We ran HSE06@PBE on C5 Si4 Sn1 (P3m1) ([1-100], [11-20] shear strain component = +3.38%) and found that its calculated band gap is 1.4 eV.
We ran PBE0+D3(BJ)-ATM on anatase HfO₂ and found that its calculated band gap is 6.9 eV. As measured, HfO2 (P21/c) has a band gap of 5.9 eV.
We ran DFT-PBEsol on rutile TiO2 (P42/mnm) and found that its calculated band gap is 1.8 eV. Experiment gives it a band gap of 3.0 eV (rutile, direct).
We ran GW (G0W0 from PBE) on HgMgS₂ (mercury magnesium sulfide) (P3m1) (ε_[0001] = -1%, uniaxial) and found that its calculated band gap is 1.4 eV.
We ran r2SCAN+rVV10 on CdSn₂ZnO₄ (cadmium tin zinc oxide) (Imm2) (external pressure of 1.5 GPa) and found that its calculated band gap is 0.8 eV.
We ran DFT-PBE on AlAgTe₂ (aluminum silver telluride) (P-42₁m) and found that its calculated band gap is 0.0 eV. Measurements on AlAgTe2 (I-42d) find a band gap of 2.27 eV.
When TiPtSi (F-43m) (+0.5% uniaxial strain along [001]) is calculated with B3LYP, the calculated band gap is 2.1 eV.
When Mg₅Zn₂O₇ (magnesium zinc oxide) (I4/mmm) is calculated with DFT-PBE, the calculated band gap is 2.3 eV.
When InGa₃O₆ (indium gallium oxide) (R3) (lattice parameters set to InAl₃O₆ values) is calculated with DFT-PBE, the calculated band gap is 3.1 eV. In experiments on (In0.25Ga0.75)2O3 (alloy), the band gap is 4.55 eV (film).
We ran DFT-PBEsol on CoMoSi₄ (cobalt molybdenum silicide) (Cmmm) and found that its calculated band gap is 0.0 eV.
When InGaAl2N4 (P3m1) is calculated with DFT-PBEsol, the calculated band gap is 1.1 eV.
When tetragonal BaTiO₃ (lattice parameters set to PbTiO₃ values) is calculated with DFT-HSE06, the calculated band gap is 3.3 eV. As measured, unstrained BaTiO3 (tetragonal, P4mm) has a band gap of 3.3 eV.